First-principles data

Rh2MnSb (I4/mmm) was studied in r2SCAN (remark: metallic, and in good metals electrons carry most of the heat), where its carrier thermal conductivity LσT at 300 K calculated with PBEsol equals 52 W/(m K), its bulk modulus divided by modulus of rigidity equals 2.45, its vl equals 5.22 km/s, its transverse sound velocity equals 2.68 km/s, its Debye velocity equals 3.01 km/s, its Debye temperature θD equals 360 K and its minimum lattice thermal conductivity equals 0.96 W/(m K). Within r2SCAN, TaCuGaAl (Pmmm) (remark: metallic, and in good metals electrons carry most of the heat) is found to have an electronic thermal conductivity κe at 300 K estimated using the Wiedemann-Franz law of 95 W/(m K), a bulk modulus divided by modulus of rigidity of 1.71, a vl of 5.40 km/s, a transverse sound velocity of 3.10 km/s, a Debye velocity of 3.44 km/s, a Debye temperature θD of 419 K and a minimum lattice thermal conductivity of 1.1 W/(m K). Rh2CrSn (I4/mmm) was studied in r2SCAN (remark: metallic, and in good metals electrons carry most of the heat), where its carrier thermal conductivity LσT at 300 K calculated with PBEsol equals 13 W/(m K), its bulk modulus divided by modulus of rigidity equals 2.02, its vl equals 5.50 km/s, its transverse sound velocity equals 3.01 km/s, its Debye velocity equals 3.35 km/s, its Debye temperature θD equals 403 K and its minimum lattice thermal conductivity equals 1.0 W/(m K). Ru4Al3Ge (Pmmm) was studied in r2SCAN (remark: metallic, and in good metals electrons carry most of the heat), where its electronic thermal conductivity κe at 300 K estimated using the Wiedemann-Franz law equals 90 W/(m K), its bulk modulus divided by modulus of rigidity equals 1.92, its vl equals 6.65 km/s, its transverse sound velocity equals 3.69 km/s, its Debye velocity equals 4.11 km/s, its Debye temperature θD equals 516 K and its minimum lattice thermal conductivity equals 1.4 W/(m K). Within r2SCAN, LaPdAg2 (Cmcm) (remark: metallic, and in good metals electrons carry most of the heat) is found to have an electronic thermal conductivity κe at 300 K estimated using the Wiedemann-Franz law of 29 W/(m K), a bulk modulus divided by modulus of rigidity of 3.83, a vl of 3.63 km/s, a transverse sound velocity of 1.60 km/s, a Debye velocity of 1.80 km/s, a Debye temperature θD of 193 K and a minimum lattice thermal conductivity of 0.49 W/(m K). Ba3Al2Si2 (Immm) was studied in r2SCAN (remark: metallic, and in good metals electrons carry most of the heat), where its electronic thermal conductivity κe at 300 K estimated using the Wiedemann-Franz law equals 8.3 W/(m K), its bulk modulus divided by modulus of rigidity equals 1.62, its vl equals 4.17 km/s, its transverse sound velocity equals 2.43 km/s, its Debye velocity equals 2.69 km/s, its Debye temperature θD equals 253 K and its minimum lattice thermal conductivity equals 0.50 W/(m K). Heusler TmPd2In was studied in r2SCAN (remark: metallic, and in good metals electrons carry most of the heat), where its electronic thermal conductivity κe at 300 K estimated using the Wiedemann-Franz law equals 43 W/(m K), its bulk modulus divided by modulus of rigidity equals 3.03, its vl equals 3.97 km/s, its transverse sound velocity equals 1.90 km/s, its Debye velocity equals 2.14 km/s, its Debye temperature θD equals 240 K and its minimum lattice thermal conductivity equals 0.62 W/(m K). Within r2SCAN, BaCuGa2 (R-3m) (remark: metallic, and in good metals electrons carry most of the heat) is found to have an electronic thermal conductivity κe at 300 K estimated using the Wiedemann-Franz law of 23 W/(m K), a bulk modulus divided by modulus of rigidity of 1.81, a vl of 3.91 km/s, a transverse sound velocity of 2.20 km/s, a Debye velocity of 2.45 km/s, a Debye temperature θD of 254 K and a minimum lattice thermal conductivity of 0.56 W/(m K). Within r2SCAN, Y11Ni4Al9 (Cmmm) (remark: metallic, and in good metals electrons carry most of the heat) is found to have an electronic thermal conductivity κe at 300 K estimated using the Wiedemann-Franz law of 13 W/(m K), a bulk modulus divided by modulus of rigidity of 1.74, a vl of 5.29 km/s, a transverse sound velocity of 3.02 km/s, a Debye velocity of 3.35 km/s, a Debye temperature θD of 358 K and a minimum lattice thermal conductivity of 0.81 W/(m K). ScGe (Cmcm) was studied in r2SCAN (remark: metallic, and in good metals electrons carry most of the heat), where its electronic thermal conductivity κe at 300 K estimated using the Wiedemann-Franz law equals 34 W/(m K), its bulk modulus divided by modulus of rigidity equals 1.53, its vl equals 5.97 km/s, its transverse sound velocity equals 3.53 km/s, its Debye velocity equals 3.91 km/s, its Debye temperature θD equals 436 K and its minimum lattice thermal conductivity equals 1.0 W/(m K). TiRu5Si4 (P4/mmm) was studied in r2SCAN (remark: metallic, and in good metals electrons carry most of the heat), where its electronic thermal conductivity κe at 300 K estimated using the Wiedemann-Franz law equals 63 W/(m K), its bulk modulus divided by modulus of rigidity equals 2.45, its vl equals 6.92 km/s, its transverse sound velocity equals 3.56 km/s, its Debye velocity equals 3.99 km/s, its Debye temperature θD equals 508 K and its minimum lattice thermal conductivity equals 1.4 W/(m K). Within r2SCAN, WPd2 (Immm) (remark: metallic, and in good metals electrons carry most of the heat) is found to have a carrier thermal conductivity LσT at 300 K calculated with PBEsol of 47 W/(m K), a bulk modulus divided by modulus of rigidity of 2.28, a vl of 5.30 km/s, a transverse sound velocity of 2.79 km/s, a Debye velocity of 3.12 km/s, a Debye temperature θD of 378 K and a minimum lattice thermal conductivity of 1.0 W/(m K). Hf4GeSi (I422) was studied in r2SCAN (remark: metallic, and in good metals electrons carry most of the heat), where its electronic thermal conductivity κe at 300 K estimated using the Wiedemann-Franz law equals 31 W/(m K), its bulk modulus divided by modulus of rigidity equals 1.37, its vl equals 4.88 km/s, its transverse sound velocity equals 2.97 km/s, its Debye velocity equals 3.28 km/s, its Debye temperature θD equals 367 K and its minimum lattice thermal conductivity equals 0.85 W/(m K). CaYSi2 (Amm2) was studied in r2SCAN (remark: metallic, and in good metals electrons carry most of the heat), where its electronic thermal conductivity κe at 300 K estimated using the Wiedemann-Franz law equals 19 W/(m K), its bulk modulus divided by modulus of rigidity equals 1.35, its vl equals 6.57 km/s, its transverse sound velocity equals 4.01 km/s, its Debye velocity equals 4.43 km/s, its Debye temperature θD equals 467 K and its minimum lattice thermal conductivity equals 1.0 W/(m K). Within r2SCAN, Ta2MoGa (P4/mmm) (remark: metallic, and in good metals electrons carry most of the heat) is found to have an electronic thermal conductivity κe at 300 K estimated using the Wiedemann-Franz law of 26 W/(m K), a bulk modulus divided by modulus of rigidity of 2.24, a vl of 5.00 km/s, a transverse sound velocity of 2.64 km/s, a Debye velocity of 2.95 km/s, a Debye temperature θD of 345 K and a minimum lattice thermal conductivity of 0.88 W/(m K). Ho2NiSn6 (Cmmm) was studied in r2SCAN (remark: metallic, and in good metals electrons carry most of the heat), where its electronic thermal conductivity κe at 300 K estimated using the Wiedemann-Franz law equals 41 W/(m K), its bulk modulus divided by modulus of rigidity equals 1.57, its vl equals 3.93 km/s, its transverse sound velocity equals 2.30 km/s, its Debye velocity equals 2.55 km/s, its Debye temperature θD equals 264 K and its minimum lattice thermal conductivity equals 0.57 W/(m K). Within r2SCAN, BaScO3 (Pm-3m) (remark: metallic, and in good metals electrons carry most of the heat) is found to have an electronic thermal conductivity κe at 300 K estimated using the Wiedemann-Franz law of 17 W/(m K), a bulk modulus divided by modulus of rigidity of 2.54, a vl of 6.08 km/s, a transverse sound velocity of 3.09 km/s, a Debye velocity of 3.46 km/s, a Debye temperature θD of 422 K and a minimum lattice thermal conductivity of 1.1 W/(m K). SrCaAuZn (Amm2) was studied in r2SCAN (remark: metallic, and in good metals electrons carry most of the heat), where its electronic thermal conductivity κe at 300 K estimated using the Wiedemann-Franz law equals 31 W/(m K), its bulk modulus divided by modulus of rigidity equals 2.43, its vl equals 3.12 km/s, its transverse sound velocity equals 1.60 km/s, its Debye velocity equals 1.80 km/s, its Debye temperature θD equals 176 K and its minimum lattice thermal conductivity equals 0.38 W/(m K). Within r2SCAN, Pd3Al2 (I4/mmm) (remark: metallic, and in good metals electrons carry most of the heat) is found to have an electronic thermal conductivity κe at 300 K estimated using the Wiedemann-Franz law of 110 W/(m K), a bulk modulus divided by modulus of rigidity of 3.15, a vl of 5.27 km/s, a transverse sound velocity of 2.49 km/s, a Debye velocity of 2.80 km/s, a Debye temperature θD of 344 K and a minimum lattice thermal conductivity of 0.97 W/(m K). Ti4N5 (I4/m) was studied in r2SCAN (remark: metallic, and in good metals electrons carry most of the heat), where its electronic thermal conductivity κe at 300 K estimated using the Wiedemann-Franz law equals 9.6 W/(m K), its bulk modulus divided by modulus of rigidity equals 1.41, its vl equals 9.86 km/s, its transverse sound velocity equals 5.96 km/s, its Debye velocity equals 6.59 km/s, its Debye temperature θD equals 905 K and its minimum lattice thermal conductivity equals 2.6 W/(m K). Y4Rh3Pd (P4/mmm) was studied in r2SCAN (remark: metallic, and in good metals electrons carry most of the heat), where its electronic thermal conductivity κe at 300 K estimated using the Wiedemann-Franz law equals 81 W/(m K), its bulk modulus divided by modulus of rigidity equals 3.33, its vl equals 4.44 km/s, its transverse sound velocity equals 2.06 km/s, its Debye velocity equals 2.31 km/s, its Debye temperature θD equals 253 K and its minimum lattice thermal conductivity equals 0.64 W/(m K). Within r2SCAN, La2Rh2Ga (Cmce) (remark: metallic, and in good metals electrons carry most of the heat) is found to have an electronic thermal conductivity κe at 300 K estimated using the Wiedemann-Franz law of 4.6 W/(m K), a bulk modulus divided by modulus of rigidity of 7.93, a vl of 3.44 km/s, a transverse sound velocity of 1.13 km/s, a Debye velocity of 1.29 km/s, a Debye temperature θD of 137 K and a minimum lattice thermal conductivity of 0.40 W/(m K). Within r2SCAN, ScRuSi (Pnma) (remark: metallic, and in good metals electrons carry most of the heat) is found to have an electronic thermal conductivity κe at 300 K estimated using the Wiedemann-Franz law of 11 W/(m K), a bulk modulus divided by modulus of rigidity of 2.82, a vl of 6.29 km/s, a transverse sound velocity of 3.09 km/s, a Debye velocity of 3.47 km/s, a Debye temperature θD of 410 K and a minimum lattice thermal conductivity of 1.1 W/(m K). In the lab, it shows a Debye temperature of 388 K (orthorhombic Co2P-type (TiNiSi-type), calorimetric, low-temperature specific heat). Sc4GeTe3 (Cmmm) was studied in r2SCAN (remark: metallic, and in good metals electrons carry most of the heat), where its electronic thermal conductivity κe at 300 K estimated using the Wiedemann-Franz law equals 21 W/(m K), its bulk modulus divided by modulus of rigidity equals 1.62, its vl equals 4.83 km/s, its transverse sound velocity equals 2.81 km/s, its Debye velocity equals 3.12 km/s, its Debye temperature θD equals 320 K and its minimum lattice thermal conductivity equals 0.69 W/(m K).